Calculated properties

formula, symmetry, system, functional, remark, result, experiment
SnO, Fm-3m, -, CHGNet 0.3.0 (machine-learned potential), -, volume 16.8 Å³/atom, SnO (P4/nmm): volume = 17.46 Å³/atom (diffraction)
ordered SrZr0.5Ti0.5O3, Amm2, -, PBE, doubtful, hole mass (harmonic mean over directions) 1.379 m_e, -
ordered FeS0.5Se0.5, P-6m2, at 2 GPa, r2SCAN+SOC, -, volume 13.1 Å³/atom, -
ordered Pb3ZnS1.5Se2.5, Pm, -, r2SCAN, -, mean distance from the Zn site to its 6 nearest neighbours 2.957 Å, -
4H-ZnS, -, under biaxial strain of +2.4% in the (0001) plane, PBE, -, lattice constant a 3.941 Å; lattice constant c 12.42 Å; density 3.874 g/cm³; mean distance to the nearest neighbour 2.365 Å; shortest distance from Zn to its first shell of neighbours 2.363 Å; longest distance from Zn to its first shell of neighbours 2.394 Å, "unstrained ZnS (4H, P63mc): a = 3.814, c = 12.46 Å; unstrained ZnS (hexagonal, P63mc): density = 3980 kg/m³ (298 K)"
Hf2Ta2Mo5Cr3, P6_3/mmc, -, PBE, -, volume 16.4 Å³/atom, -
SbBN2, P3m1, constrained to the AlBN2 lattice, PBE, -, density of states within about 0.2 eV of the Fermi level 0.188 states/eV per atom; mean Fermi velocity 4.447 10⁵ m/s, -
wurtzite InP, P6_3mc, -, PBE, -, shear modulus (Hill average) 31.07 GPa; Young's modulus (Hill average) 79.41 GPa; energy relative to the zinc blende structure 6.03 meV/atom, "InP (F-43m): Young's modulus = 89 GPa; InP (zincblende, F-43m): shear modulus = 36.5 GPa (isotropic polycrystal average)"